According to DFT (PBE), the lithium nickel niobium oxide Li2Ni3NbO8 (P63mc) (-1.5% biaxial strain in the (0001) plane) has a perpendicular strain ε_⊥ along the (0001) normal of 1.325 %.
According to DFT (PBEsol), the strontium titanium iron oxide Sr2TiFeO6 (Fm-3m) (-1.5% uniaxial strain along [110]) (remark: doubtful) has a density of electronic states g(E) within roughly 0.2 eV on either side of the Fermi level of 0.317 states/eV per atom, a near-E_F spin polarization of -99.17 %, a largest local spin magnetic moment μ_spin of 1.552 μB, an energy relative to the unstrained structure of 2.375 meV/atom and a σ (uniaxial, tension positive) of -4.549 GPa.
According to DFT (PBE), Ba2CoMoO6 (Fm-3m) (at 4.5 GPa) has a unit-cell parameter a of 8.026 Å, a ρ_calc of 6.752 g/cm3, a mean nearest-neighbour distance of 2.132 Å and a mean Co-site bond distance (CN = 6) of 2.074 Å. As measured, Ba2CoMoO6 (Fm-3m) at ambient pressure has a = 8.088 Å (295 K, powder X-ray diffraction).
According to HSE06@PBE, InAlP2 (P3m1) has a computed band-gap energy of 2.18 eV. Experiment gives Al0.5In0.5P (alloy, F-43m) a smallest direct gap of 2.61 eV (film, 6e+17 carriers per cm³, p-type cladding layer in laser structure, photoreflectance).
According to SevenNet-l3i5 (machine-learned potential), the barium strontium titanium oxide BaSr2Ti3O9 (P-3m1) (remark: without LO-TO splitting) has a highest phonon wavenumber at q = 0 (without LO–TO splitting) of 764 cm-1.
According to SevenNet-l3i5 (machine-learned potential), Ga4P3As (P-4m2) has a volume of 21.5 Å³/atom.
At the MACE-MPA-0 (machine-learned potential) level, BVSi2 (R3m) shows a volume of 11.9 Å³/atom.
According to r2SCAN meta-GGA, rocksalt CrN (remark: not the ground state) has a volume of 9.2 Å³/atom. In the lab, CrN (Fm-3m) shows a volume of 8.92 Å³/atom (diffraction).
According to SevenNet-0 (machine-learned potential), ThPd intermetallic (Pnma) (+1.5% biaxial strain in the (001) plane) has a volume of 24.8 Å³/atom. Experiment gives unstrained ThPd (Pnma) a volume of 24.25 Å³/atom (diffraction).
According to HSE06@PBE, the yttrium indium gallium nitride Y2InGa3N6 (P31m) (-1% biaxial strain in the (0001) plane) has a computed minimum vertical band gap of 2.528 eV.
At the PET-OMat-S+D3(BJ) (machine-learned potential) level, the manganese selenide MnSe (Pmc21) (-2% uniaxial strain along [100]) shows a volume of 24.8 Å³/atom. In experiments on unstrained MnSe (P63mc), the volume is 24.70 Å³/atom (diffraction).
According to DFT (PBEsol), hexagonal NiSe (P63/mmc) has a volume of 14.7 Å³/atom. As measured, it has a volume of 15.51 Å³/atom (diffraction).
At the DFT (PBEsol) level, the indium gallium arsenide InGa5As6 (Cm) shows a computed minimum vertical band gap of 0.177 eV.
At the PET-OMat-S+D3(BJ) (machine-learned potential) level, laitakarite (Bi4Se3) (+2% biaxial strain in the (11-20) plane) shows an energy relative to the unstrained structure of 4.452 meV/atom and a mean in-plane normal stress in the tension-positive convention of 1.204 GPa.
At the PET-OMAD-S (machine-learned potential) level, In4GaSbAs4 (I-4m2) shows a c44 of 31.82 GPa.
At the rSCAN level, NiAgIn intermetallic (P3m1) (-2% uniaxial strain along [1-100]) shows a density of electronic states g(E) within roughly 0.2 eV on either side of the Fermi level of 0.464 states/eV per atom.
According to DFT (PBEsol), Ca6SnGeO2 (P4/mmm) (+1.2% biaxial strain in the (001) plane) has a volume of 21.4 Å³/atom.
At the optB88-vdW level, LiAsF6 (R-3) shows a computed minimum vertical band gap of 4.538 eV.
According to SevenNet-l3i5+D3(BJ) (machine-learned potential), InGa3Se3S (P3m1) (remark: without LO-TO splitting) has a highest phonon wavenumber at q = 0 (without LO–TO splitting) of 296 cm-1.
At the r2SCAN meta-GGA level, hcp Hf (+2% uniaxial strain along [11-20]) shows a density of electronic states g(E) within roughly 0.2 eV on either side of the Fermi level of 0.667 states/eV per atom, a mean carrier speed at the Fermi energy of 4.656 10⁵ m/s, an energy relative to the unstrained structure of 3.863 meV/atom and a σ (uniaxial, tension positive) of 2.805 GPa.
At the DFT (PBE) level, α-MoSi2 (+2.4% uniaxial strain along [001], other dimensions held) shows a mean nearest-neighbour distance of 2.632 Å, a shortest Mo–neighbor distance in the first coordination shell of 2.632 Å and a longest Mo–X distance (X = first-shell neighbor) of 2.707 Å.
At the DFT (PBEsol) level, Te5Se7 (P1) (-2% biaxial strain in the (001) plane) shows a longest Se–X distance (X = first-shell neighbor) of 2.697 Å and a perpendicular strain ε_⊥ along the (001) normal of 3.172 %.
At the DFT (PBE) level, wurtzite AlN (-4.5% uniaxial strain along [11-20]) shows a computed minimum vertical band gap of 4.112 eV. In the lab, unstrained AlN (wurtzite, P63mc) shows a band gap of 6.23 eV.
According to PBE+U, Li2AgVO4 (Pmn21) has a net magnetization of 0.00 μB per atom.
According to DFT (PBE), a 2D form of niobium tin sulfide NbSnS4 (remark: doubtful) has a WF of 5.52 eV.
According to r2SCAN meta-GGA, In2Ga2As3Sb (Cm) (-4.5% biaxial strain in the (001) plane) has a computed band-gap energy of 0.00 eV.
According to WC, zincblende SiGe (+1.5% biaxial strain in the (001) plane) has a computed band-gap energy of 0.28 eV. Measurements on Si0.5Ge0.5 (alloy, amorphous) find an optical gap of 1.45 eV (film, hydrogenated a-Si,Ge:H, about 50 at.% Ge, glow discharge, Tauc plot).
According to r2SCAN meta-GGA, the hafnium zirconium nitride Hf3Zr2N5 (Immm) (+2% biaxial strain in the (100) plane) has a longest N–X distance (X = first-shell neighbor) of 2.325 Å and a perpendicular strain ε_⊥ along the (100) normal of -1.303 %.
According to GFN1-xTB (tight binding), AlB3P4 (Imm2) (at 2 GPa) has a density of electronic states g(E) within roughly 0.2 eV on either side of the Fermi level of 0.152 states/eV per atom.
At the MACE-MPA-0 (machine-learned potential) level, Mg3STe2 (P-3m1) shows a volume of 23.6 Å³/atom.
At the HSE06@PBE level, Al2SeS (P-3m1) shows a computed minimum vertical band gap of 3.134 eV.
At the PBE+D3(BJ) level, Sn4S3Se2Te3 (Pm) shows a formation energy from the elements of -0.29 eV per atom.